When Cr₂Hf (Fd-3m) is calculated with DFT-LDA (remark: without LO-TO splitting), the highest Γ-point phonon frequency is 383 1/cm.
When CuSi₃Sr (I4mm) is calculated with DFT (PBEsol), the DOS within ~0.2 eV of EF is 0.205 states/eV per atom, the direction-averaged Drude plasma frequency is 5.302 eV, the ħω_p,ab is 6.242 eV, the Drude plasma energy ħω_p along the c axis is 2.531 eV, the ρ0λ averaged over transport directions is 18.23 10⁻¹⁶ Ω m² and the ab-plane ρ × λ is 13.71 10⁻¹⁶ Ω m².
We ran B3LYP on calcium antimonide (P-3m1) and found that its calculated energy gap is 1.4 eV.
We ran HISS on CdCu₂SSe₃Sn (Cm) (+2% uniaxial strain along [010]) and found that its average volume per atom is 24 Å^3/atom.
When CsNbO3 (R3m) is calculated with DFT (PBEsol), the low-frequency dielectric constant is 13.
When Cu₂Pt₃ (R-3m) is calculated with PET-OMat-S (machine-learned potential), the elastic stiffness c44 is 48.98 GPa, the ν (Hill average) is 0.338, the polycrystalline longitudinal sound velocity is 4.240 km/s, the transverse acoustic velocity vT in polycrystalline form is 2.097 km/s and the θD from the mean sound velocity is 288.9 K.
Experiment gives SnSb (alloy, R-3m) a band gap of 0 eV (metallic, no gap). We ran hybrid DFT (HSE06) on NaCl-type tin antimonide and found that its calculated energy gap is 0.0 eV.
When ordered In₀.₅Al₀.₅S (C2/c) (on the lattice of InAlSe2) is calculated with DFT (PBEsol) (remark: without LO-TO splitting), the highest Γ-point phonon frequency is 462 1/cm.
We ran DFT (r2SCAN) on Ni₃RuSi₈ (Pm-3m) (+2.4% biaxial strain in the (001) plane, other dimensions held) and found that its DOS within ~0.4 eV of EF is 0.231 states/eV per atom and its avg. in-plane stress (+ = tension) is 7.609 GPa.
We ran optB88-vdW on CoCuSnTi (F-43m) and found that its lowest Γ-point phonon frequency excluding acoustic modes (imaginary reported as negative) is 135.1 1/cm.
When GeAs2Te4 (R-3m) (-1.2% uniaxial strain along [1-100]) is calculated with rVV10, the lowest Γ-point phonon frequency excluding acoustic modes (imaginary reported as negative) is -70.80 1/cm.
We ran DFT (r2SCAN) on AlCu₂Sn₃ (Fmm2) (-3.6% uniaxial strain along [010]) and found that its cell length a is 5.436 Å, its b-axis lattice constant is 8.919 Å, its c lattice constant is 9.360 Å, its crystallographic density Dx is 7.468 g/cm3, its average nearest-neighbor distance is 2.734 Å and its minimum first-shell distance around Sn is 2.761 Å.